First-principles data

When orthorhombic Nb5Ta3N6 (Amm2) is calculated with GGA-PBEsol, the density ρ is 11.12 g/cm^3, the nearest-neighbor distance averaged over all atoms is 2.154 Å, the mean interatomic distance between niobium and its 4 nearest neighbouring atoms is 2.169 Å and the mean interatomic distance between tantalum and its 4 nearest neighbouring atoms is 2.171 Å. When monoclinic HgCdZnS3 (Cc) is calculated with HSE, the density ρ is 5.562 g/cm^3, the nearest-neighbor distance averaged over all atoms is 2.418 Å, the a-axis length is 12.18 Å, the length of lattice vector b is 7.035 Å, the unit cell dimension c is 6.617 Å and the lattice angle β of the conventional cell is 90.06 °. We ran HSE on Cd4Sn2SeS7 (Pm) and found that its density ρ is 4.261 g/cm^3, its nearest-neighbor distance averaged over all atoms is 2.451 Å, its a-axis length is 6.818 Å, its length of lattice vector b is 8.487 Å, its unit cell dimension c is 6.873 Å and its lattice angle β of the conventional cell is 104.0 °. When ScAsS4 (P-1) is calculated with HSE06+D3, the density ρ is 2.930 g/cm^3, the nearest-neighbor distance averaged over all atoms is 2.219 Å, the a-axis length is 6.391 Å, the length of lattice vector b is 6.591 Å, the unit cell dimension c is 6.824 Å and the mean interatomic distance between arsenic and its 4 nearest neighbouring atoms is 2.160 Å. We ran GGA-PBEsol on Al5PSb3As (Cm) and found that its density ρ is 3.874 g/cm^3, its nearest-neighbor distance averaged over all atoms is 2.494 Å, its a-axis length is 21.76 Å, its length of lattice vector b is 4.192 Å, its unit cell dimension c is 5.919 Å and its lattice angle β of the conventional cell is 105.8 °. When monoclinic PtCo3Nb4Ge4 (Pm) is calculated with r²SCAN, the density ρ is 9.915 g/cm^3, the nearest-neighbor distance averaged over all atoms is 2.455 Å, the a-axis length is 6.370 Å, the length of lattice vector b is 3.755 Å, the unit cell dimension c is 7.239 Å and the lattice angle β of the conventional cell is 90.73 °. When monoclinic Sc4YGd3O12 (Pm) is calculated with GGA-PBEsol, the density ρ is 6.327 g/cm^3, the nearest-neighbor distance averaged over all atoms is 2.113 Å, the a-axis length is 5.432 Å, the length of lattice vector b is 7.892 Å, the unit cell dimension c is 5.708 Å and the lattice angle β of the conventional cell is 90.01 °. When tetragonal SnZrLaKO6 (I-4) is calculated with r²SCAN, the density ρ is 5.912 g/cm^3, the nearest-neighbor distance averaged over all atoms is 2.176 Å, the a-axis length is 5.723 Å, the unit cell dimension c is 8.301 Å, the mean interatomic distance between tin and its 6 nearest neighbouring atoms is 2.067 Å and the mean interatomic distance between zirconium and its 6 nearest neighbouring atoms is 2.091 Å. When monoclinic Ge2Bi3SbTe8 (Cm) is calculated with rev-vdW-DF2, the density ρ is 6.918 g/cm^3, the nearest-neighbor distance averaged over all atoms is 3.011 Å, the a-axis length is 28.77 Å, the length of lattice vector b is 4.301 Å, the unit cell dimension c is 7.457 Å and the lattice angle β of the conventional cell is 94.88 °. When orthorhombic Ni6Hf5Mg (Immm) is calculated with r²SCAN, the density ρ is 11.28 g/cm^3, the nearest-neighbor distance averaged over all atoms is 2.645 Å, the a-axis length is 4.430 Å, the length of lattice vector b is 6.334 Å, the unit cell dimension c is 13.31 Å and the mean interatomic distance between hafnium and its 8 nearest neighbouring atoms is 2.701 Å. When In8Ge2Sb4SeS (Amm2) is calculated with r²SCAN, the density ρ is 5.390 g/cm^3, the nearest-neighbor distance averaged over all atoms is 2.691 Å, the a-axis length is 8.977 Å, the length of lattice vector b is 8.969 Å, the unit cell dimension c is 12.72 Å and the mean interatomic distance between selenium and its 4 nearest neighbouring atoms is 2.786 Å. We ran r²SCAN on Zr3Te2Se (R32) and found that its density ρ is 7.334 g/cm^3, its nearest-neighbor distance averaged over all atoms is 2.855 Å, its a-axis length is 6.472 Å, its unit cell dimension c is 11.38 Å, its mean interatomic distance between tellurium and its 6 nearest neighbouring atoms is 2.890 Å and its mean interatomic distance between selenium and its 6 nearest neighbouring atoms is 2.843 Å. We ran HSE on cubic Sn4Ir4Ti4LiNa3 (P-43m) and found that its density ρ is 9.663 g/cm^3, its nearest-neighbor distance averaged over all atoms is 2.744 Å, its a-axis length is 6.380 Å, its mean interatomic distance between lithium and its 8 nearest neighbouring atoms is 2.729 Å and its mean interatomic distance between sodium and its 8 nearest neighbouring atoms is 2.774 Å. We ran HSE on rhombohedral BiCs6SbTe6 (R3m) and found that its density ρ is 4.481 g/cm^3, its nearest-neighbor distance averaged over all atoms is 3.246 Å, its a-axis length is 12.48 Å, its unit cell dimension c is 15.61 Å, its mean interatomic distance between antimony and its 3 nearest neighbouring atoms is 2.777 Å and its mean interatomic distance between bismuth and its 3 nearest neighbouring atoms is 2.862 Å. When tetragonal ZrGe2N4 (I-42d) is calculated with HSE, the density ρ is 5.950 g/cm^3, the nearest-neighbor distance averaged over all atoms is 1.880 Å, the a-axis length is 7.295 Å, the unit cell dimension c is 6.136 Å, the mean interatomic distance between zirconium and its 8 nearest neighbouring atoms is 2.463 Å and the mean interatomic distance between germanium and its 8 nearest neighbouring atoms is 2.467 Å. We ran r²SCAN on ZrAuCuNi3 (R3m) and found that its density ρ is 11.09 g/cm^3, its nearest-neighbor distance averaged over all atoms is 2.532 Å, its a-axis length is 4.828 Å, its unit cell dimension c is 11.75 Å, its mean interatomic distance between copper and its 6 nearest neighbouring atoms is 2.403 Å and its mean interatomic distance between nickel and its 6 nearest neighbouring atoms is 2.410 Å. We ran r²SCAN on monoclinic Hg3CdZnS2Te3 (Pm) and found that its density ρ is 6.785 g/cm^3, its nearest-neighbor distance averaged over all atoms is 2.615 Å, its a-axis length is 7.624 Å, its length of lattice vector b is 4.385 Å, its unit cell dimension c is 18.15 Å and its lattice angle β of the conventional cell is 98.31 °. When monoclinic WO3 (Cc) is calculated with GGA-PBEsol, the density ρ is 6.923 g/cm^3, the a-axis length is 9.328 Å, the length of lattice vector b is 5.400 Å, the unit cell dimension c is 5.423 Å and the lattice angle β of the conventional cell is 125.5 °. In the lab, WO3 (P21/c) shows a density of 7.16 g/cm³ (specific gravity). When monoclinic GaCu2BSeS3 (Cc) is calculated with r²SCAN, the density ρ is 4.654 g/cm^3, the nearest-neighbor distance averaged over all atoms is 2.082 Å, the a-axis length is 10.04 Å, the length of lattice vector b is 7.374 Å, the unit cell dimension c is 7.381 Å and the lattice angle β of the conventional cell is 90.61 °. We ran HSE on monoclinic BaAs3 (C2/m) and found that its density ρ is 5.342 g/cm^3, its nearest-neighbor distance averaged over all atoms is 2.644 Å, its a-axis length is 12.03 Å, its length of lattice vector b is 8.065 Å, its unit cell dimension c is 5.052 Å and its lattice angle β of the conventional cell is 113.3 °. Experiment gives it a = 10.162 Å (quoted crystal data, on the paper's own axes). When Hf2ZrPdNiCuAl3 (Pm) is calculated with r²SCAN, the density ρ is 8.523 g/cm^3, the nearest-neighbor distance averaged over all atoms is 2.584 Å, the a-axis length is 6.584 Å, the length of lattice vector b is 3.905 Å, the unit cell dimension c is 6.616 Å and the lattice angle β of the conventional cell is 119.8 °. When YLu3Sc4In4O2 (Amm2) is calculated with r²SCAN, the density ρ is 6.976 g/cm^3, the nearest-neighbor distance averaged over all atoms is 2.561 Å, the a-axis length is 6.228 Å, the length of lattice vector b is 6.226 Å, the unit cell dimension c is 15.78 Å and the average distance from Y to the nearest atom is 2.649 Å. When monoclinic Al2Ga4As3P3 (C2) is calculated with GGA-PBEsol, the density ρ is 4.201 g/cm^3, the nearest-neighbor distance averaged over all atoms is 2.385 Å, the a-axis length is 5.558 Å, the length of lattice vector b is 16.65 Å, the unit cell dimension c is 5.557 Å and the lattice angle β of the conventional cell is 90.00 °. We ran r²SCAN on orthorhombic RuV3Nb2 (Cmmm) and found that its density ρ is 8.225 g/cm^3, its nearest-neighbor distance averaged over all atoms is 2.629 Å, its a-axis length is 4.406 Å, its length of lattice vector b is 13.11 Å, its unit cell dimension c is 3.073 Å and its mean interatomic distance between niobium and its 8 nearest neighbouring atoms is 2.696 Å.